DFT results

| Crystal | Space group | System | Method | Remark | Result | observed |
|---|---|---|---|---|---|---|
| U₃O₈ | P3̄1m, trigonal | - | PBEsol+U+SOC | - | maximum spin magnetic moment on a single atom 0.576 μB; largest absolute orbital contribution to an atom's magnetic moment 1.440 μB | - |
| V₄ZrS₁₀ | P3̄m1, trigonal | biaxial ε∥ = -3%, (0001) plane | HSE06 | - | maximum spin magnetic moment on a single atom 1.236 μB | - |
| Mn₂O₃ | R3̄, rhombohedral | -3% equibiaxial strain in (0001), other strain components zero | PBEsol | - | maximum spin magnetic moment on a single atom 4.494 μB; average in-plane stress (tensile positive) -4.396 GPa | unstrained Mn2O3 (Pbca): ordered moment 3.5 μB (for Mn, 2 K, neutron powder diffraction) |
| KNiRhCl₆ | P312, trigonal | - | N12-SX | - | maximum spin magnetic moment on a single atom 1.617 μB | - |
| Cs₂NaFeI₆ | P3̄m1, trigonal | - | LAK | - | maximum spin magnetic moment on a single atom 3.839 μB | - |
| LiNbO3-type TiMnO₃ | - | biaxial ε∥ = -1.6%, (0001) plane | PBEsol | - | maximum spin magnetic moment on a single atom 3.983 μB; E(ε) − E(0) 5.144 meV atom⁻¹; average in-plane stress (tensile positive) -4.607 GPa | unstrained TiMnO3 (R3c): ordered moment 3.9 μB (for Mn, 2 K, neutron diffraction) |
| Mg2Y2MnS6 | C2/m | - | r²SCAN | - | maximum spin magnetic moment on a single atom 4.441 μB | - |
| Mn₂HfWO₈ | Cmmm, orthorhombic | - | MS-PBEl | - | maximum spin magnetic moment on a single atom 3.701 μB | - |
| Ba2CrNbO6 | Fm-3m | +1.6% uniaxial strain along [111] | BLYP | not the ground state | maximum spin magnetic moment on a single atom 2.630 μB | - |
| Sr3Fe3Si2SbO14 | P321 | spins up-up-down | r2SCANh | - | maximum spin magnetic moment on a single atom 3.814 μB; energy referenced to the calculation started from parallel spins -15.10 meV per Fe atom | Sr3Fe3Si2SbO14 (P321): ordered moment 4.31 μB (for Fe, 1.8 K, neutron powder diffraction) |
| RbFeI3 | P63/mmc | spins up-up-down-down | r²SCAN | - | maximum spin magnetic moment on a single atom 3.364 μB; energy referenced to the calculation started from parallel spins -20.01 meV per Fe atom | - |
| Ca₂MnBr₆ | R3̄, rhombohedral | - | PBEsol+U+SOC | - | maximum spin magnetic moment on a single atom 4.612 μB; largest absolute orbital contribution to an atom's magnetic moment 0.004 μB | - |
| Ba₂FeF₆ | I4/mmm, tetragonal | opposite spins on successive (101) layers | r²SCAN | - | maximum spin magnetic moment on a single atom 3.667 μB; ΔE relative to the FM-initialized calculation -24.12 meV per Fe atom | Ba2FeF6 (I4/mmm): ordered moment 3.46 μB (for Fe, 4.2 K) |
| Ta2Ag9Ni | P4/mmm | - | HSE06 | doubtful | maximum spin magnetic moment on a single atom 1.786 μB | - |
| RbCuMnTe₂ | I4̄m2, tetragonal | - | r²SCAN | - | maximum spin magnetic moment on a single atom 4.313 μB | - |
| Na₂Li₂MoO₄ | C2/m, monoclinic | - | HISS | - | maximum spin magnetic moment on a single atom 1.297 μB | - |
| Co2Ga2Se5 | P-3m1 | - | HSE06+SOC | - | maximum spin magnetic moment on a single atom 1.389 μB; largest absolute orbital contribution to an atom's magnetic moment 0.139 μB | - |
| Zn₇CuO₈ | P4/mmm, tetragonal | - | HSE06 | - | maximum spin magnetic moment on a single atom 0.785 μB | - |
| cubic Laves phase PuAl₂ | - | - | optB86b-vdW+SOC | not the ground state | maximum spin magnetic moment on a single atom 4.733 μB; largest absolute orbital contribution to an atom's magnetic moment 2.156 μB | - |
| LaCr₄Se₈ | R3̄m, rhombohedral | opposite spins on successive (101̄0) layers | HSEsol | - | maximum spin magnetic moment on a single atom 3.078 μB | - |
| Mg₅Ni₃O₈ | R3̄m, rhombohedral | parallel spin alignment | r²SCAN | - | maximum spin magnetic moment on a single atom 1.675 μB | - |
| ZnCuMo₂O₈ | P1̄, triclinic | at a pressure of 8 GPa | HSE06 | - | maximum spin magnetic moment on a single atom 0.742 μB | - |
| MnNiCl₆ | P3̄1m, trigonal | - | PBEsol | - | maximum spin magnetic moment on a single atom 2.723 μB | - |
| RbFeGaF₆ | P312, trigonal | - | PBE0 | - | maximum spin magnetic moment on a single atom 3.642 μB | - |
| IrTl2BiO8 | Cmmm | - | HSE06 | - | maximum spin magnetic moment on a single atom 1.194 μB | - |
| Ba2NbMoO6 | Fm-3m | at 10 GPa | PBEsol | not the ground state; doubtful | maximum spin magnetic moment on a single atom 0.137 μB | - |
| Cs₂FeBrF₆ | I4/mmm, tetragonal | -1.2% strain applied along the [110] axis | PBEsol | - | maximum spin magnetic moment on a single atom 4.046 μB; E(ε) − E(0) 0.573 meV atom⁻¹; axial stress under uniaxial loading (tensile positive) -0.535 GPa | - |
| Ca₂OsBiO₆ | R3̄, rhombohedral | - | LDA | - | maximum spin magnetic moment on a single atom 1.695 μB | - |
| Na₂NiCrF₇ | Imma, orthorhombic | biaxial ε∥ = -0.5%, (001) plane | r²SCAN | - | maximum spin magnetic moment on a single atom 2.882 μB; E(ε) − E(0) 0.441 meV atom⁻¹; average in-plane stress (tensile positive) -0.734 GPa | - |
| ScCr₂AlO₆ | R3, rhombohedral | under uniaxial strain of +1.6% in the [0001] direction, other dimensions fixed | MGGAC | - | maximum spin magnetic moment on a single atom 2.878 μB | - |
| Sr₂CuF₆ | Cmce, orthorhombic | +1% strain applied along the [100] axis | PBEsol | - | maximum spin magnetic moment on a single atom 0.701 μB; E(ε) − E(0) 0.358 meV atom⁻¹; axial stress under uniaxial loading (tensile positive) 0.951 GPa | - |
| ErSeBr | Pmmn, orthorhombic | - | HSE06+D3(BJ) | not the ground state | maximum spin magnetic moment on a single atom 2.961 μB | - |